Simulation summary

formula & symmetry & case & theory & remark & result & experimental value \\
\hline
ordered Mg0.25Zn0.75S & I-42m & S self-interstitial (S_i), at the allowed chemical potentials that minimize its formation energy & r2SCAN with HSE06 band edges & - & energy of defect formation with the Fermi level at the gap centre 1.88 eV & - \\
åkermanite-type Ba2CoGe2O7 & - & Ba hopping between interstitial positions, ion charge: 2, path: the easiest & HSE06 on a learned potential's paths & - & barrier height for migration 0.77 eV & - \\
tetragonal YOF & P4/nmm & - & r2SCAN & - & heat of formation -4.2 eV per atom & YOF (R-3m): formation enthalpy -1235 kJ/mol (powder, 298 K, oxide melt drop solution calorimetry) \\
Ga5As3Se3 & Pmm2 & As vacancy, site 2g at 0 0.17 0.76 & r2SCAN+rVV10 with HSE06 band edges & further charges may be stable & emission bandwidth at 300 K for electron capture by a center of charge +1 0.37 eV & - \\
PrMoO4Br & P-1 & (0 1 0) slab, top layer O, then Br & r2SCAN & 4f levels left out & theoretical surface gap 2.42 eV & - \\
Hf4NbC5 & R-3m & (0001) slab, top layer half a plane of Nb, then C & r2SCAN & - & E_surf 4.0 J m-2 & - \\
CuNb3O8 & P2_1/c & vacancy on the Nb sublattice (VNb), reduced coordinates (0.25, 0.75, 0.42), position 4e & r2SCAN with HSE06 band edges & further charges may be stable & ZPL position for hole capture by a center of charge -5 1.09 eV; relaxation energy for hole capture in charge state -5 0.20 eV; mean energy of the phonons coupled to hole capture by a centre of charge -5 46 meV; lower limit on the Huang–Rhys factor for hole capture by a center of charge -5 4.3; classical barrier ΔE_b for non-radiative hole capture in the -5 charge state 0.99 eV; luminescence band maximum for radiative capture of a hole by the defect with charge -5 0.89 eV & - \\
hexagonal La2O3 & P-3m1 & Al on La's site next to N on O's site & PBE0 & the host may rearrange around N_O(+2) & binding energy of the complex for (Al_La–N_O)^{+2} formed from Al_La^{0} + N_O^{+2} (> 0 is attractive) 0.95 eV & - \\
K2ThSeS2 & C2/m & F substitutional on S (FS) & r2SCAN+rVV10 with HSE06 band edges & further charges may be stable & (+1/0) charge transition level above the VBM 3.16 eV; (+1/0) charge transition level below the CBM 0.51 eV & - \\
stannite-type Cu2ZnSnS4 & - & Ni substitutional on Sn (NiSn), at the allowed chemical potentials that minimize its formation energy & r2SCAN with HSE06 band edges & - & energy of defect formation with the Fermi level at the gap centre 1.10 eV & - \\
K3FeO4 & Pnma & (0 0 1) slab, top layer K2O, then O, from the bulk band edges & r2SCAN+U & - & electron affinity (EA) 2.3 eV & - \\
YPS4 & I4_1/acd & self-localized electron & r2SCAN & - & polaron binding energy 0.21 eV; trap level below the conduction band edge 1.25 eV; structural distortion energy ΔE_dist 1.04 eV & - \\
phi-Mn3Al10 & - & neutral vacancy on the Al sublattice (VAl), 6h site at (0.46, 0.91, 0.25), Al-rich conditions & r2SCAN & ends as Mn on Al's site beside a vacancy of Mn & E_f (unrelaxed) 1.71 eV; ΔM_net 0.9 Bohr magnetons & - \\
C14H18O12S2Zn & P-1 & (021) surface, ending in H (out of C2HO3) over H (out of 3 H), O, 3 H, 2 H (out of 3 H), C2O3 (out of C2HO3) and C2HO, from the bulk band edges & HSE06 & - & electron affinity (EA) 2.9 eV & - \\
Cu2ZnSiTeS3 & Cm & (0 1 0) slab, top layer S, then Cu, from the bulk band edges & HSE06 & - & electron affinity (EA) 4.0 eV & - \\
AlN & - & vacancy-mediated Al self-diffusion, -3 charge state & CCSD(T) embedded in RPA+ & not checked against measurements & hopping barrier ΔE_m for the second-shortest site-to-site jump (3.11 Å) 2.14 eV & - \\
Cd(NH3)2B6O10N2H6 & Fdd2 & (0 1 0) slab, top layer H, then 2 H, N, H, H and N & r2SCAN+rVV10 & - & cleavage energy 71.0 meV/Å²; directionally averaged tensile surface stress 0.1 N/m & - \\
Ho6Co2Al & Immm & (101) surface, ending in half a plane of Al over Co & r2SCAN & - & electron work function 3.6 eV & - \\
ordered BeGe0.5Si0.5As2 & I-4 & (0 0 1) slab, top layer half a plane of As, then BeSi, from the bulk band edges & HSE06 & - & electron affinity (EA) 4.5 eV & - \\
Rb4Fe2S5 & P-1 & (1 1 0) slab, top layer Rb, then 2 Rb & r2SCAN+rVV10 & - & E_surf 0.2 J m-2 & - \\
Ge & - & substitutional Bi complexed with substitutional Al (BiGe–AlGe) & HSE06 & - & net spin moment at charge 0 0 Bohr magnetons & - \\
Cu2WO4 & P-1 & S substitutional on O (SO), Wyckoff position 2i (0.13, 0.66, 0.6) & r2SCAN with HSE06 band edges & - & (+1/0) charge transition level above the VBM 0.22 eV; (+1/0) charge transition level below the CBM 2.12 eV & - \\
Ga2O3 & - & diffusion of Ga-site Ti via Ga vacancies, β-phase, -2 charge state & r2SCAN & this method missed its lab check & migration energy E_m parallel to [0 1 0] 2.47 eV & - \\
ordered Ga0.875Al0.125P & F-43m & neutral vacancy on the Al sublattice (VAl), at the Al-rich extreme & r2SCAN & - & E_f (unrelaxed) 5.51 eV & - \\